tetragonal TlSe: calculated and measured properties

Density: calculated: r²SCAN 8.007 g/cm³; GGA-PBE 7.726 g/cm³; HSEsol 8.5 g/cm³; HSE 7.95 g/cm³; r2SCAN+rVV10 8.32 g/cm³ | measured: 8.15 g/cm³ (tetragonal); 8.2 g/cm³ (tetragonal)
Volume: calculated: revPBE 32.49 Å³/atom; r2SCAN+rVV10 28.27 Å³/atom; r2SCAN0 29.09 Å³/atom; DFT-LDA 26.07 Å³/atom; HSE 29.58 Å³/atom; OFR2 28.01 Å³/atom; GGA-PBE 30.45 Å³/atom; PBE0 29.51 Å³/atom; MS2 28.33 Å³/atom; B3LYP 32.75 Å³/atom; GGA-PBEsol 27.51 Å³/atom; r2SCAN-L 29.68 Å³/atom; r²SCAN 29.38 Å³/atom; PET-OMat-S (machine-learned potential) 30.39 Å³/atom | measured: 28.02 Å³/atom (diffraction)
Lattice thermal conductivity at 300 K: calculated: r2SCAN+rVV10 0.56 W/(m K); Boltzmann equation in r2SCAN+rVV10 0.56 W/(m K) | measured: 0.5 W/(m K) (thermal conductivity, 300 K); 0.62 W/(m K) (thermal conductivity, 295 K, less the electrons' part, lattice part)
Band gap: calculated: G0W0@r2SCAN, plus r2SCAN's shift by spin-orbit coupling, on the r2SCAN+rVV10 structure 0.68 eV; HSE 0.72 eV; HSE06 with spin-orbit coupling, on the r2SCAN+rVV10 structure 0.44 eV; r2SCANh, on the r2SCAN+rVV10 structure 0.58 eV; G0W0 with spin-orbit coupling 0.69 eV; HSE06, on the r2SCAN+rVV10 structure 0.48 eV; BEEF-vdW 0.28 eV; mBJ 0.57 eV; GGA-PBE 0.20 eV; RPBE 0.65 eV; PBE0 1.47 eV; B3LYP 1.60 eV; DFT-LDA 0.00 eV; r2SCAN0, on the r2SCAN+rVV10 structure 1.23 eV | measured: 0.74 eV (298 K); 0.75 eV (tetragonal); 0.73 eV (tetragonal, single crystal, indirect, optical absorption)
Debye temperature: calculated: LAK 122 K; GGA-PBE 114.8 K; r2SCAN+rVV10 147 K; AM05 124 K; r²SCAN 134 K; OFR2 138 K; HSE 129 K; r2SCAN0 141 K; PBE0 131 K; SCAN 132 K; revTPSS 145 K; DFT-LDA 147 K; GGA-PBEsol 137 K; HSE06+D3 158 K | measured: 180 K (tetragonal)
Pressure slope of the gap: calculated: r2SCAN+rVV10 -181 meV/GPa | measured: -185 meV/GPa (TlSe type, indirect); -200 meV/GPa (TlSe type, single crystal, indirect gap, optical absorption)